Simulation summary

| Compound | Symmetry | Theory | Volume per atom [Å³/atom] | experiment |
|---|---|---|---|---|
| FrPaCl₆ | R3̄m, rhombohedral | r²SCAN+rVV10 | 35 | - |
| C₅H₄ClN₃O₂ | Pnma, orthorhombic | r²SCAN+rVV10 | 10 | volume = 11.15 Å³/atom (296 K, diffraction) |
| LiNiNp₂S₅ | Cmc2₁, orthorhombic | r2SCAN meta-GGA | 19 | - |
| Ca3Ir3Si8 | F-43m | r2SCAN meta-GGA | 18 | - |